## PbCl₂, freestanding sheet, +1% uniaxial strain along the shortest lattice vector, other dimensions fixed
GGA-PBEsol results
energy relative to the unstrained structure: 0.164 meV/atom
uniaxial membrane stress (negative in compression): 0.102 N/m

## tetragonal Ti₃TaNb₄Ru₈ in P4mm, #99, +1% equibiaxial strain in (100)
PET-OMat-S (machine-learned potential) results
atomic volume: 16 Å³/atom

## zinc-blende ZnSe in F4̄3m, #216
GGA-PBEsol results
remark: without LO-TO splitting
highest Γ-point phonon frequency: 210 cm-1
experiment: highest zone-centre phonon = 207 cm⁻¹ (zincblende, Raman scattering)

## tetragonal Hf₃ZrO₈ in P4̄m2, #115
SevenNet-0 (machine-learned potential) results
atomic volume: 11 Å³/atom

## SnSb₂Te₄, freestanding sheet
PBE0@PBE results
CBM depth below vacuum: 3.8 eV

## SnPbSe2 in P4/mmm
r²SCAN results
atomic volume: 28 Å³/atom

## rhombohedral ScInB₂O₆ in R3̄, #148, -1.2% [11̄00] uniaxial strain
PET-MAD-S 1.6 (machine-learned potential) results
energy relative to the unstrained structure: 1.098 meV/atom
σ_uniaxial (tensile > 0): -2.837 GPa

## trigonal Zr₂S₃Se in P3m1, #156
PBE+D3(BJ) results
ρ: 4.410 g/cm3
mean NN distance: 2.577 angstrom
lattice parameter a: 3.660 angstrom
c-axis lattice parameter: 11.61 angstrom
mean bond length between the Zr site and its 6 nearest neighbours: 2.589 angstrom

## monoclinic Cd₂Mg₆S₇Se in Cm, #8
PET-OMAD-S (machine-learned potential) results
enthalpy of formation: -1.2 eV atom⁻¹

## tetragonal Ba₂Cu₃As₂O₂ in I4/mmm, #139
PET-OMat-S (machine-learned potential) results
wavenumber of the lowest-lying optical phonon at the Brillouin zone centre (negative if imaginary): 70.74 cm-1

## Ti3Co3SiGe2 in P-62m
PET-OMat-S (machine-learned potential) results
c44: 104.3 GPa

## hexagonal NaNbS₂ in P6₃/mmc, #194, -2.25% equibiaxial strain in (0001)
GGA-PBE results
wavenumber of the lowest-lying optical phonon at the Brillouin zone centre (negative if imaginary): 52.07 cm-1

## ZrTa3C4 in Pmm2
DFT-LDA results
computed band gap Eg: 0.0 eV

## trigonal W₂SSe₃ in P3m1, #156
PBE+D3(BJ) results
ρ: 9.169 g/cm3
mean NN distance: 2.494 angstrom
lattice parameter a: 3.248 angstrom
c-axis lattice parameter: 12.62 angstrom
mean bond length between the W site and its 6 nearest neighbours: 2.504 angstrom

## monoclinic AgBiO₂ in C2/m, #12
TPSS results
electron effective mass: 0.37 m0

## CdSnO3 in C2/m, -1% biaxial strain in the (010) plane
GGA-PBE results
maximum first-shell Cd–neighbour separation r_max: 2.239 angstrom
out-of-plane strain normal to (010): 0.657 %